First-principles data

Compound & Symmetry & System & expt. & Functional & Remark & Result \\
\hline
MoWOF8 & Cm & - & - & LDA & doubtful: the cells may be in different spin or electronic states, so their differences needn't come from the stated change & calculated band gap 0.24 eV \\
AuFSSr & P4/nmm & - & - & optB88-vdW & - & lowest optical phonon at the zone centre (negative if imaginary) -118.9 cm⁻¹ \\
BiPb2SbSe5 & Cm & at the lattice parameters of Sn2BiSbSe5 & - & HSE06 & - & calculated band gap 0.59 eV \\
Cd2MgSeTe2 & P3m1 & - & - & HSE06 & - & highest zone-centre vibration of the computed cell 253.3 cm⁻¹ \\
BrC3N & P21/m & at p = 2 GPa & - & PBEsol+D3 & - & lowest optical phonon at the zone centre (negative if imaginary) 57.77 cm⁻¹ \\
Al2Cu2S2SeTe & P1 & - & - & SevenNet-0 (machine-learned potential) & - & shear modulus (Hill average) 22.35 GPa; Young's modulus (Hill average) 60.01 GPa; highest zone-centre vibration of the computed cell 374.3 cm⁻¹; energy of mixing from CuAlSTe and CuAlSSe in the Cc structure 7.665 meV/atom; Poisson's ratio (Hill average) 0.343; longitudinal speed of sound in a polycrystal 4.642 km/s \\
Cd3GaIn2P3Se3 & Cm & at p = 2 GPa & - & MACE-MPA-0+D3(BJ) (machine-learned potential) & - & volume 25.1 Å³ per atom \\
C2HfNb & R3m & - & - & HSE06 & - & formation energy -0.61 eV per atom \\
C2Mo3N2Ti & P-3m1 & - & - & GGA-PBEsol & - & density of states within about 0.2 eV of the Fermi level 0.427 states/eV per atom; shear modulus (Hill average) 229.0 GPa; Young's modulus (Hill average) 562.0 GPa; elastic constant C11 605.9 GPa; elastic constant C12 181.4 GPa; elastic constant C13 193.4 GPa \\
AlCoLiV & F-43m & - & - & WC & - & calculated smallest direct gap 0.850 eV \\
Co5MnPd2 & I4/mmm & - & - & r2SCAN+rVV10 & - & volume 12.3 Å³ per atom \\
CoF6Pt & R-3 & -1.6% equibiaxial strain in (10-10) & unstrained CoF6Pt (R-3): volume 12.46 Å³/atom (diffraction) & r²SCAN & - & volume 12.1 Å³ per atom \\
AsGaInP & P3m1 & - & - & PET-OMAD-S (machine-learned potential) & - & bulk modulus 62 GPa \\
carborundum (SiC) & P3m1 & uniaxial strain ∥ [11-20]: +3% & unstrained SiC (R3m): volume 10.35 Å³/atom (diffraction) & PET-OMAD-S (machine-learned potential) & - & volume 10.6 Å³ per atom \\
Ag2TaAsO6 & P-1 & - & - & GGA-PBEsol & - & static dielectric constant 14.2 \\
Ga5N2As3 & R3m & - & - & r2SCAN-L & - & density of states within about 0.2 eV of the Fermi level 0.098 states/eV per atom \\
indium monophosphide (InP) & - & +1.8% [001]/[110] shear strain & - & HSEsol & - & lowest optical phonon at the zone centre (negative if imaginary) 307.2 cm⁻¹ \\
FrKI2 & R-3m & - & - & GGA-PBEsol & - & bulk modulus 11 GPa \\
BaGeInSi2 & Imm2 & at the lattice parameters of BaInGa2Ge & - & HSE06 & - & density of states within about 0.2 eV of the Fermi level 0.370 states/eV per atom \\
Ag2MgSe4Ti & I-4 & - & - & GGA-PBEsol & - & elastic Debye temperature 161.4 K \\
AlIn2Sc & P4/mmm & - & - & GGA-PBEsol & - & lowest optical phonon at the zone centre (negative if imaginary) 92.60 cm⁻¹; resistivity from phonons at 300 K (in the basal plane) 11.52 μΩ cm; resistivity from phonons at 300 K (along c) 13.19 μΩ cm; electron-phonon coupling constant λ 0.364; electrons' mean free path at 300 K 11.23 nm \\
Co2MoTi3 & Fmm2 & - & - & PET-OMat-S (machine-learned potential) & - & lowest optical phonon at the zone centre (negative if imaginary) 114.9 cm⁻¹ \\
NiV5 & P2/m & +1.5% equibiaxial strain in (001) & - & GGA-PBEsol & doubtful: it relaxed to a cell whose proportions differ from the given one's by over 8%; without LO-TO splitting & highest zone-center phonon frequency 297 cm⁻¹ \\
elemental silicon (Si) & P21/m & at p = 6 GPa & Si (Fd-3m) at ambient pressure: volume 20.02 Å³/atom (diffraction) & r²SCAN & - & volume 19.5 Å³ per atom \\
Au3In & P4/mmm & - & - & GGA-PBEsol & - & resistivity at 300 K 9.9 μΩ cm \\
AlLaMgY & F-43m & - & - & GGA-PBEsol & - & formation energy -0.27 eV per atom \\
AsGa4PSb2 & R3m & - & - & optB88-vdW & - & density of states within about 0.2 eV of the Fermi level 0.038 states/eV per atom \\
Nb6PtSn & Pm-3 & - & - & LDA & - & formation energy -0.29 eV per atom \\
BTeF & P3m1 & - & - & rev-vdW-DF2 & - & hole mass (harmonic mean over directions) 0.268 m_e; shear modulus (Hill average) 21.72 GPa; Young's modulus (Hill average) 52.00 GPa; elastic constant C11 118.7 GPa; elastic constant C12 17.94 GPa \\
MnSeTe & P3m1 & - & - & PBEsol+SOC & - & density of states within about 0.2 eV of the Fermi level 0.464 states/eV per atom; largest spin moment on one atom 3.216 μB; largest orbital moment on one atom, in size 0.055 μB \\
NbS3SeW & P3m1 & - & - & SCAN+rVV10 & - & volume 19.3 Å³ per atom \\
CsGe2KPd & P-6m2 & -1% equibiaxial strain in (10-10) & - & HSE06 & - & calculated smallest direct gap 0.848 eV; energy relative to the unstrained cell 2.143 meV/atom; mean in-plane stress, positive in tension -0.810 GPa \\